Simulation summary

* Sn5SSe4 (C2/m), 3 GPa: DFT-LDA calculated E_gap 0.00 eV
* Fe4CoAl2 (R-3m), at 6 GPa: DFT (PBEsol) average volume per atom 10.9 Å³ per atom
* AgRu5W4 (C2/m): HSE06 hybrid DFT (remark: doubtful: it includes the strain energy of another functional's geometry) heat of formation 0.17 eV/atom
* CrAlCa2F10 (P-1), 3 GPa: HSE06 hybrid DFT calculated E_gap 5.57 eV
* Hg2Cd2Se3S (Pm), keeping the Mg2Hg2Se3S lattice: r2SCAN meta-GGA E_onset (α = 10 μm⁻¹) 1.978 eV, R at 589 nm 25.48 %, refractive index at 589 nm 2.918, imaginary part of the refractive index at 589 nm 0.559, refractive index at 193 nm 1.935, imaginary part of the refractive index at 193 nm 1.617
* Fe2Si (diiron silicide) (P4/mmm), ferromagnetically ordered: r2SCAN meta-GGA DOS near EF (about ±0.4 eV) 0.526 states/eV per atom, spin polarization near EF -36.34 %, maximum site-projected spin moment 2.803 μB
* Pb3Ag2 (P6_3/mmc): DFT (PBEsol) mass per unit volume 10.63 g cm⁻³, average nearest-neighbor distance 2.884 angstrom, average first-shell bond length around the Pb site 3.091 angstrom
* Au3FeTi4 (P4/mmm), +1.5% biaxial (110) strain at constant perpendicular cell length: r2SCAN meta-GGA DOS near EF (about ±0.2 eV) 1.082 states/eV per atom, mean biaxial stress (tension positive) 5.013 GPa
* CuCo2Zr2 (Immm): PET-OMat-S (machine-learned potential) heat of formation -0.29 eV/atom
* C10H12Br2CuN4O2 (P-1), at 1 GPa: PET-OMat-S+D3(BJ) (machine-learned potential) average volume per atom 9.8 Å³ per atom; vs experiment: C10H12Br2CuN4O2 (P-1) at ambient pressure: volume 10.84 Å³/atom (123 K, diffraction)
* alpha-cristobalite silica (P4_12_12): DFT (PBEsol) heat of formation -2.77 eV/atom; vs experiment: formation enthalpy -904.55 kJ/mol (low cristobalite (α), 298 K)
* PtHfSi (P-62m): LAK average volume per atom 16.4 Å³ per atom; vs experiment: PtHfSi (Pnma): volume 15.91 Å³/atom (diffraction)
* SnHfS2Se2 (P-3m1): r²SCAN-L harmonic mean of the directional hole effective masses 0.313 m₀
* AuUAs2 (P4/nmm): r2SCAN meta-GGA average volume per atom 20.5 Å³ per atom
* CoCdF5 (Immm), alternating spin-up and spin-down (110) planes: DFT-LDA total magnetic moment per atom 0.00 μB per atom
* Ti5S4Se6 (C2/m): rev-vdW-DF2 DOS near EF (about ±0.4 eV) 0.334 states/eV per atom
* Co12LaB6 (R-3m): DFT (PBEsol) elastic stiffness constant C13 137.8 GPa, elastic stiffness constant C33 414.4 GPa, elastic stiffness constant C44 138.4 GPa, maximum site-projected spin moment 0.816 μB, Poisson's ratio from the Hill-averaged bulk and shear moduli 0.259, polycrystalline longitudinal sound velocity 7.118 km/s; vs experiment: ordered moment 0.55 μB (for Co, 2 K, 18g site, conical structure, neutron diffraction)
* Al3GaBP5 (R3m), +1% biaxial (10-10) strain at constant perpendicular cell length: GW (G0W0 from PBEsol) calculated direct gap Eg,dir 1.713 eV
* SiS2 (silicon disulfide) (P2_1/c): r²SCAN+rVV10 average volume per atom 24.4 Å³ per atom; vs experiment: SiS2 (I-42d): volume 21.34 Å³/atom (diffraction)
* ScCuBe2Te4 (Aem2): HSE06 hybrid DFT heat of formation -0.61 eV/atom
* NiMo7 (Im-3m), keeping the Ta7Ni lattice: r2SCAN meta-GGA total magnetic moment per atom 0.00 μB per atom
* Ni2BrCl3 (P-1), P-1 order with 43% unlike pairs: MS1 (remark: doubtful: it includes the strain energy of another functional's geometry) total energy with respect to the P1 configuration with 50% unlike-atom pairs -0.511 meV/atom
* Sn2CoLa6 (P-62m), (0001) biaxial strain, ε = -1.5%: r2SCAN meta-GGA average volume per atom 30.4 Å³ per atom
* HgPbMn2Te4 (C2/m): PET-OMat-S (machine-learned potential) lowest zone-centre optic mode frequency (negative when imaginary) 33.87 cm^-1
* AlScN2 (Pca2_1): DFT (PBEsol) calculated E_gap 1.27 eV
* Bi4AuPd5 (Immm): r2SCAN meta-GGA largest Pd–ligand distance in the first coordination shell 2.934 angstrom
* SrMnSn3 (Pm-3m), on the lattice of SrMnGa3: r2SCAN meta-GGA total magnetic moment per atom 0.42 μB per atom
* Sn2PbAu4Ag (Pmm2): DFT (PBEsol) DOS near EF (about ±0.2 eV) 0.338 states/eV per atom
* Sc4RhCo2Cd (R-3m): HSE06 hybrid DFT (remark: doubtful) average volume per atom 18.2 Å³ per atom
* Be2Cd3Se3Te2 (R3m), 4 GPa: SOGGA DOS near EF (about ±0.2 eV) 0.236 states/eV per atom
* Ga4V2Sc (I4/mmm): r²SCAN+rVV10 average volume per atom 15.2 Å³ per atom
* Pd3Hf2Si4 (P-3m1): vdW-DF-C09 (remark: doubtful: it includes the strain energy of another functional's geometry) heat of formation -0.27 eV/atom